Calculated properties

* LiGdF4 (I41/a): optB86b-vdW net magnetic moment μ 1.17 Bohr magnetons per atom
* EuIr2Si2 (I4/mmm, no. 139): vdW-DF3-opt2 V/N 17.0 Å³/atom [measured: volume = 16.78 Å³/atom (diffraction)]